Calculated properties

Ti2Sn in P63/mmc, -1.5% biaxial strain in the (0001) plane
functional: DFT-r2SCAN
remark: without LO-TO splitting
highest-frequency Γ mode without LO–TO splitting: 285 cm⁻¹

TaVIr2O8 in Immm, -0.5% biaxial strain in the (001) plane
functional: PET-OMat-S (machine-learned potential)
remark: without LO-TO splitting
highest-frequency Γ mode without LO–TO splitting: 804 cm⁻¹

LiGeNO in Pmmn
functional: DFT-r2SCAN
remark: without LO-TO splitting
highest-frequency Γ mode without LO–TO splitting: 768 cm⁻¹

LiRhS2 in P-3m1, +4.5% shear strain between [0001] and [1-100]
functional: DFT-PBEsol
remark: without LO-TO splitting
highest-frequency Γ mode without LO–TO splitting: 347 cm⁻¹

Y2Fe2CSi2 in C2/m, at 6 GPa
functional: PET-OMat-S (machine-learned potential)
remark: without LO-TO splitting
highest-frequency Γ mode without LO–TO splitting: 885 cm⁻¹

Zn2SeTe in I-42d
functional: PET-OMat-S+D3(BJ) (machine-learned potential)
remark: without LO-TO splitting
highest-frequency Γ mode without LO–TO splitting: 215 cm⁻¹

InGa5As3Sb3 in P3m1
functional: PET-MAD-S 1.6 (machine-learned potential)
remark: without LO-TO splitting
highest-frequency Γ mode without LO–TO splitting: 262 cm⁻¹

CSi3 in P-6m2, +2.25% biaxial strain in the (0001) plane, other dimensions held
functional: DFT-HSE06
remark: without LO-TO splitting
highest-frequency Γ mode without LO–TO splitting: 764 cm⁻¹

Ga2O3 in R-3
functional: DFT-r2SCAN
remark: without LO-TO splitting
highest-frequency Γ mode without LO–TO splitting: 691 cm⁻¹
expt.: Ga2O3 (monoclinic beta, C2/m): highest zone-centre phonon = 766.9 cm⁻¹ (single crystal, 293 K, polarized micro-Raman)

Na2AgAuSe2 in P-6m2
functional: DFT-PBEsol
remark: without LO-TO splitting
highest-frequency Γ mode without LO–TO splitting: 184 cm⁻¹

H3S2 in P1, at 1.5 GPa
functional: rVV10
remark: without LO-TO splitting
highest-frequency Γ mode without LO–TO splitting: 2573 cm⁻¹

LaHfIr2 in P4/mmm
functional: DFT-HSE06
remark: without LO-TO splitting
highest-frequency Γ mode without LO–TO splitting: 184 cm⁻¹